Computed values

| Crystal | Symmetry | System | Method | Volume per atom [A^3/atom] | measured |
|---|---|---|---|---|---|
| potassium platinum nickel hydride K4PtNiH4 | P4/mmm | - | MACE-MPA-0 (machine-learned potential) | 21.2 | - |
| Sr2Zr2OSe5 | Amm2 | at 3 GPa | SevenNet-l3i5+D3(BJ) (machine-learned potential) | 23.8 | - |
| Cu$_3$AsS$_4$ | Pmn2$_1$, No. 31 | - | PET-OMat-S (machine-learned potential) | 18.6 | volume 18.27 Å³/atom (diffraction) |
| BIBO (BiB$_3$O$_6$) | - | -1.6% [001] uniaxial strain | GGA-PBEsol | 11.4 | unstrained BiB3O6 (C2): volume 11.13 Å³/atom (diffraction) |
| Ba$_3$Ru$_2$O$_7$ | I4/mmm, No. 139 | - | GGA-PBE | 14.8 | - |
| Y3GaN4 | P3m1 | at 16 GPa | PET-OMat-S (machine-learned potential) | 14.5 | - |
| RuCo$_3$NiSi$_{10}$ | Cm, No. 8 | +1% [010] uniaxial strain | r²SCAN | 13.1 | - |
| GeSi$_4$C$_5$ | Cm, No. 8 | +3% [010] uniaxial strain | GFN1-xTB (tight binding) | 11.7 | - |
| Ga$_2$SbF | R-3m, No. 166 | - | GGA-PBEsol | 17.8 | - |
| Hf$_2$ZrNb$_3$N$_6$ | P3m1, No. 156 | (0001) biaxial strain, ε = +2% | MACE-MPA-0 (machine-learned potential) | 11.6 | - |
| CuPt-ordered InGaAs$_2$ | R3m, No. 160 | - | GGA-PBE | 26.7 | - |
| In | Pm-3m, No. 221 | - | GGA-PBEsol | 27.0 | In (I4/mmm): volume 26.14 Å³/atom (diffraction) |
| ScNbO$_4$ | P-4m2, No. 115 | at p = 2 GPa | LDA | 9.9 | - |
| MnTi$_2$S$_2$Se$_2$ | C2/m, No. 12 | - | SevenNet-0 (machine-learned potential) | 18.4 | - |
| Fe$_5$Co$_3$ | Im-3m, No. 229 | (001) biaxial strain, ε = -0.8% | SevenNet-l3i5 (machine-learned potential) | 10.8 | - |
| Si$_4$GeC$_3$ | P-43m, No. 215 | (001) biaxial strain, ε = -1% | GGA-PBE | 12.7 | - |